At the PBE level, rutile ZnF2 [P42/mnm] shows an electron effective mass m* of 0.43 m₀.

According to PBEsol, MnAl2Te4 [I-42m] has an electron effective mass m* of 0.70 m₀.

According to PBE, Al2AsSb [Cm] has an electron effective mass m* of 0.12 m₀.

According to PBEsol, TiO2 [P42/mnm] (in the SnO2 lattice) (remark: doubtful) has an electron effective mass m* of 1.04 m₀. Experimentally, unstrained TiO2 (anatase, I41/amd) has an electron mass of 1 m_e (smallest effective mass, slightly oxygen-deficient).

At the r²SCAN level, Mo2SSe3 [Imm2] shows an electron effective mass m* of 0.65 m₀.

According to mBJ, Ge3Si3N8 [Imm2] has an electron effective mass m* of 0.39 m₀.

According to vdW-DF2, pyrochlore Lu2Ti2O7 [Fd-3m] (at 8 GPa) has an electron effective mass m* of 1.05 m₀.

According to PBE, Li2AlBZrO6 [R3m] has an electron effective mass m* of 0.57 m₀.

At the PBEsol level, 27R-SiC (+1% biaxial strain parallel to (0001)) shows an electron effective mass m* of 0.39 m₀. Experimentally, unstrained SiC (alpha, wurtzite, P63mc) has an electron mass of 0.6 m_e (300 K).

According to r²SCAN, ScTaO4 [Cmc21] (remark: doubtful) has an electron effective mass m* of 2.09 m₀.

According to PBEsol, Sr2ZrHfO6 [Cm] has an electron effective mass m* of 0.62 m₀.

According to PBEsol, LaScHf2O7 [C2] (uniaxial strain ε = +1.6% along [010]) has an electron effective mass m* of 0.51 m₀.

According to GFN1-xTB (tight binding), GeSi4 [R3m] (+0.75% biaxial strain in the (0001) plane) has an electron effective mass m* of 0.35 m₀.

According to optB88-vdW, SnGeC2 [Cm] has an electron effective mass m* of 0.18 m₀.

At the PBEsol level, wurtzite InP shows an electron effective mass m* of 0.05 m₀. In the lab, InP (P63mc) shows an electron mass of 0.078 m_e (nanostructure, along c, magneto-photoluminescence up to 29 T).

According to PBEsol, In2GaAl3P6 [P-4m2] (-2% biaxial strain parallel to (110)) (remark: doubtful) has an electron effective mass m* of 0.34 m₀.